Simulation summary

| Formula | Symmetry | Case | observed | Method | Remark | Formation energy [eV per atom] |
|---|---|---|---|---|---|---|
| monoclinic Ga1 In1 Se2 | P2/m, No. 10 | - | - | SevenNet-l3i5 (machine-learned potential) | - | -0.41 |
| monoclinic Ga2 In2 S1 Se3 | Cm, No. 8 | free-standing 2D crystal, 1-layer | - | PBE+D3(BJ) | - | -0.48 |
| monoclinic Hf3 S4 Se2 | C2/m, No. 12 | - | - | PET-OMAD-S+D3(BJ) (machine-learned potential) | - | -1.58 |
| α-TiCl3 | R-3 | sheet, 1 layer | - | MACE-MPA-0 (machine-learned potential) | doubtful: it includes the strain energy of another functional's geometry | -1.71 |
| lautite (CuAsS) | Pnma | - | formation enthalpy = -64.3 kJ/mol (at 298 K, by electromotive force measurements) | MACE-MPA-0 (machine-learned potential) | - | -0.18 |
| orthorhombic Co1 Ru1 | Cmcm, No. 63 | - | - | optB86b-vdW | doubtful: it includes the strain energy of another functional's geometry | 0.13 |
| monoclinic Bi1 Ge2 Sb1 Se3 Te2 | Cm, No. 8 | - | - | PBE+rVV10L | doubtful: it includes the strain energy of another functional's geometry | -0.18 |
| cubic Al12 Mo1 | Im-3, No. 204 | - | - | SevenNet-0 (machine-learned potential) | - | -0.14 |
| Na3As-type Rb₃Sb | - | - | - | revPBE+D3(BJ) | doubtful: it includes the strain energy of another functional's geometry | -0.34 |
| PtPdSi | I-4m2 | - | - | SevenNet-l3i5 (machine-learned potential) | doubtful | -0.72 |
| monoclinic Ge2 Ni1 Pd1 | P2₁/m, No. 11 | - | - | PET-OMat-S (machine-learned potential) | - | -0.35 |
| tetragonal Hf2 O8 Si1 Sn1 | I-4m2, No. 119 | - | - | PBEsol | - | -2.86 |
| monoclinic In4 S1 Se3 | C2/m, No. 12 | - | - | MACE-MPA-0+D3(BJ) (machine-learned potential) | - | -0.53 |
| ScAgP2S6 | P-31c | sheet, 1 layer | - | r2SCAN | doubtful: it includes the strain energy of another functional's geometry | -0.79 |
| MoP2 | C2/m | - | - | PBE | doubtful: it includes the strain energy of another functional's geometry | -0.51 |
| CdI2-type HfSe₂ | - | free-standing 2D crystal, 1-layer | - | LDA | - | -1.27 |
| orthorhombic Ba1 O6 Sr1 Ti2 | Imm2, No. 44 | - | - | MACE-MPA-0 (machine-learned potential) | - | -3.26 |
| ZrSn3Se2S6 | C2/m | - | - | PET-MAD-S 1.6+D3(BJ) (machine-learned potential) | - | -0.84 |
| orthorhombic Co1 Ni1 Ru1 | Imm2, No. 44 | - | - | RPBE | doubtful: it includes the strain energy of another functional's geometry | 0.16 |
| rhombohedral Br3 Cs2 I3 S1 | R3m, No. 160 | - | - | PET-MAD-S 1.6 (machine-learned potential) | - | -0.99 |
| Zr3Ag3Sn2 | P4mm | - | - | PET-OMat-S (machine-learned potential) | - | -0.24 |
| MoSeTe | Pmn21 | - | - | r2SCAN | doubtful: it includes the strain energy of another functional's geometry | -0.46 |
| monoclinic Al1 N4 Sc3 | P2₁/m, No. 11 | - | - | PBEsol | doubtful: it includes the strain energy of another functional's geometry | -1.82 |
| famatinite-type Cu₃SbSe₄ | - | - | formation enthalpy = -178 kJ/mol (at 298 K, by electromotive force measurements) | PET-OMat-S (machine-learned potential) | - | -0.18 |
| HfZr2S4Se2 | Cm | - | - | PET-OMat-S+D3(BJ) (machine-learned potential) | - | -1.57 |
| trigonal Al6 As1 P2 Sb3 | P31m, No. 157 | - | - | PET-MAD-S 1.6 (machine-learned potential) | - | -0.39 |
| Br6 Cr1 V1 | - | free-standing 2D crystal | - | MACE-MPA-0 (machine-learned potential) | - | -1.03 |
| triclinic As1 H2 O10 P1 Zn4 | P1, No. 1 | - | - | PBE | doubtful: it includes the strain energy of another functional's geometry | -1.52 |
| tetragonal Al3 Cu1 Ir1 Ni1 | P4mm, No. 99 | - | - | BLYP | doubtful: it includes the strain energy of another functional's geometry | -0.59 |
| BiSbSeTe2 | R3m | sheet, 1 layer | - | r2SCAN+D3(BJ) | doubtful: it includes the strain energy of another functional's geometry | -0.21 |
| CoCuAl2 | P4/mmm | - | - | vdW-DF-cx | doubtful: it includes the strain energy of another functional's geometry | -0.42 |
| monoclinic As1 Cs1 H2 O4 | P2₁/m, No. 11 | - | - | PBEsol | - | -1.44 |